Calculated properties

PBEsol predicts that Ni1 Pd1 (P4/nmm) has a mean atomic volume of 12.6 Å³/atom.
r2SCAN gives P1 Si5 V3 (C2) a bulk modulus B of 187 GPa.
r2SCAN gives LuMn6GaSn5 (P-6m2) a ΔHf of -0.18 eV/atom.
r2SCAN gives Ba7Hf2O11 (I4/mmm) a ΔHf of -3.21 eV/atom.
r2SCAN predicts that H6 Mg2 Rh1 (Fm-3m) has a mean atomic volume of 7.9 Å³/atom.
r2SCAN predicts that Cu4 Gd4 K7 Mo8 O40 (P1) has a calculated band-gap energy of 0.00 eV.
r2SCAN gives B1 Be3 Ni4 (Im-3m) a ΔHf of -0.35 eV/atom.
r2SCAN gives Al3 Co1 Lu2 (P63/mmc) a magnetization M of 0.00 μ_B/atom.
r2SCAN predicts that CuHfNS (R-3m) has a mean atomic volume of 14.0 Å³/atom.
r²SCAN+rVV10 predicts that K4ZnBi2 (C2221) has a ρ_calc of 3.81 g/cm^3, an energy above the lowest-energy combination of other phases of -25 meV per atom and a cohesive energy of 1.96 eV/atom.
r²SCAN+rVV10 predicts that Hg1 Lu2 Te4 (Fd-3m) has a bulk modulus B of 48 GPa.
r²SCAN+U gives Fe3 O7 V1 (R3m) a ρ_calc of 4.03 g/cm^3.
PBE gives B2 Nb1 Ta1 (Pmc21) a ρ_calc of 10.73 g/cm^3, an energy above the lowest-energy combination of other phases of 4 meV per atom, a cohesive energy of 7.72 eV/atom and a DOS at EF of 0.21 per eV per atom.
r²SCANh predicts that Cs1 In1 Se2 (I-42d) has a calculated minimum vertical gap between the valence and conduction bands of 2.40 eV and a ρ_calc of 4.65 g/cm^3.
r²SCAN+rVV10 predicts that As2 Ge2 Sn5 Te10 (Cm) has a calculated band-gap energy of 0.00 eV.
r2SCAN gives Y2MgS3F2 (I4/mmm) a magnetization M of 0.00 μ_B/atom.
r2SCAN gives Cu1 Ni2 O6 Te1 (P1) a magnetization M of 0.10 μ_B/atom.
PBE gives Ir1 Si3 Sr1 (I4mm) a ΔHf of -0.61 eV/atom.
r²SCAN+U+rVV10 gives F2 O7 V8 (P-3m1) a maximum local moment m_max of 2.19 Bohr magnetons and a magnetization of 0.00 T.
HSE06 predicts that Li2 O1 (P4/nmm) has a calculated minimum vertical gap between the valence and conduction bands of 6.82 eV.
r²SCANh predicts that Cl4 Li1 Na1 Zn1 (I-4) has a ΔHf of -1.78 eV/atom.
r2SCAN gives Li2BeC (P63/mmc) a mean atomic volume of 8.3 Å³/atom.
r2SCAN predicts that YPt2Si (Cmcm) has a ρ_calc of 11.38 g/cm^3, a cohesive energy of 6.25 eV/atom and a DOS at EF of 0.64 per eV per atom.
r²SCAN+rVV10 gives K3 La2 Sb3 (Cmcm) a magnetization M of 0.00 μ_B/atom.
r²SCAN+U+rVV10 predicts that VTcCl6 (P-31c) has a ρ_calc of 3.31 g/cm^3 and an energy above the lowest-energy combination of other phases of -44 meV per atom.
r²SCAN+rVV10 gives Be1 Cl6 Cu1 Tl2 (P21/m) a ρ_calc of 4.62 g/cm^3, an energy above the lowest-energy combination of other phases of 36 meV per atom and a cohesive energy of 3.30 eV/atom.
HSE06 gives B1 Li1 O2 (Pna21) a mean atomic volume of 7.1 Å³/atom. In experiments on B1 Li1 O2 (P21/c), the volume is 9.26 Å³/atom (diffraction).
r2SCAN gives Ag1 B2 Cu1 S4 (I-4) a ρ_calc of 4.40 g/cm^3, an energy above the lowest-energy combination of other phases of 57 meV per atom and a cohesive energy of 4.22 eV/atom.
HSE06 gives F3 K1 Pd1 (Pm-3m) a calculated minimum vertical gap between the valence and conduction bands of 4.04 eV.
r²SCAN+rVV10 predicts that SrSb2 (P21/m) has a ρ_calc of 5.76 g/cm^3, an energy above the lowest-energy combination of other phases of -9 meV per atom, a cohesive energy of 3.33 eV/atom and a DOS at EF of 0.03 per eV per atom.
r²SCAN+rVV10 predicts that Br2 Ho1 O2 Sc1 (Amm2) has a bulk modulus B of 43 GPa.
HSE06 predicts that LiRhF6 (R-3) has a calculated minimum vertical gap between the valence and conduction bands of 2.02 eV.